Computed values

| Compound | Symmetry | Case | Theory | Cell volume per atom [Å³ per atom] | lab value |
|---|---|---|---|---|---|
| barium iridium rhodium oxide (BaIrRhO6) | P312, trigonal | - | r²SCAN | 15 | - |
| Rb2NbBr2I4 | C2/m, monoclinic | - | PBEsol | 37 | - |
| C6H6IN | P21/m | - | rVV10 | 12 | - |
| β-V2O5 | P21/m | - | PET-OMAD-S+D3(BJ) (machine-learned potential) | 11 | V2O5 (Pmmn): volume 12.91 Å³/atom (diffraction) |
| sodium zinc phosphide (NaZnP) | P-6m2, hexagonal | - | r²SCAN | 21 | - |
| Ir2SnPb7 intermetallic | Cm, monoclinic | - | PET-OMat-S (machine-learned potential) | 27 | - |
| USb2 | P4/nmm | - | LDA | 25 | volume 26.59 Å³/atom (diffraction) |
| CH7N7O4 | Pc | -2% biaxial strain in the (001) plane | r2SCAN+D4 | 9 | unstrained CH7N7O4 (Pc): volume 9.59 Å³/atom (293 K, diffraction) |
| β-TeO2 | - | at p = 4 GPa | r2SCAN+D3(BJ) | 14 | TeO2 (Pbca) at ambient pressure: volume 15.36 Å³/atom (diffraction) |
| Ag3HfRh8 intermetallic | P3m1, trigonal | - | r2SCAN+SOC | 16 | - |
| CoMn intermetallic | P3m1, trigonal | - | MEAM (force field) | 12 | - |
| chalcopyrite AgGaS2 | I-42d | -0.8% biaxial strain in the (110) plane | PET-OMat-S (machine-learned potential) | 22 | unstrained AgGaS2 (I-42d): volume 21.15 Å³/atom (diffraction) |
| MgSnCSe | Aem2, orthorhombic | - | MACE-MPA-0 (machine-learned potential) | 21 | - |
| Hf3S4SeTe | P3m1, trigonal | - | r2SCAN+D3(BJ) | 24 | - |
| post-perovskite CaPtO3 | - | - | PBEsol | 11 | volume 11.40 Å³/atom (diffraction) |
| SrRuTeO6 | P-31c | - | MACE-MPA-0+D3(BJ) (machine-learned potential) | 14 | - |
| Ca2Ir3As4 | P4mm | +0.75% uniaxial strain along [001] | PBEsol | 19 | - |
| Hf3Rh intermetallic | Pm-3n, cubic | - | MS-B86bl | 19 | - |
| Sn2GeSeTe2 | P3m1 | - | HSE06 | 29 | - |
| CrNi2Al | P4/mmm | - | PBEsol | 12 | - |
| chalcopyrite ZnSnP2 | I-42d | +1% biaxial strain in the (110) plane | PET-OMAD-S (machine-learned potential) | 23 | - |
| Ga5N2P2As | Imm2, orthorhombic | +1% axial strain in the [010] direction | PBEsol | 17 | - |
| TiPt8 intermetallic | I4/mmm, tetragonal | - | GFN1-xTB (tight binding) | 17 | volume 14.96 Å³/atom (diffraction) |
| Ta3WB4 | P-1 | - | r²SCAN | 11 | - |
| NiPd2Sn4 intermetallic | Cm, monoclinic | - | r²SCAN | 20 | - |
| Ag2SbAlTe4 | C2 | - | r²SCAN | 34 | - |
| indium aluminum nitride (In2AlN3) | I4/mmm, tetragonal | - | MACE-MPA-0 (machine-learned potential) | 12 | - |
| Pt2Cu3 intermetallic | R-3m, rhombohedral | - | EAM (force field) | 13 | - |
| Nb15Mo intermetallic | Cmmm, orthorhombic | - | MACE-MPA-0 (machine-learned potential) | 18 | - |
| Cd4SSe2Te | P4/mmm, tetragonal | at p = 3 GPa | OFR2 | 22 | - |
| RuFeP2 | P21/m | +1% biaxial strain in the (001) plane | PET-OMat-S (machine-learned potential) | 13 | - |
| inverse Heusler Mn2CoSi | - | - | SevenNet-l3i5 (machine-learned potential) | 11 | - |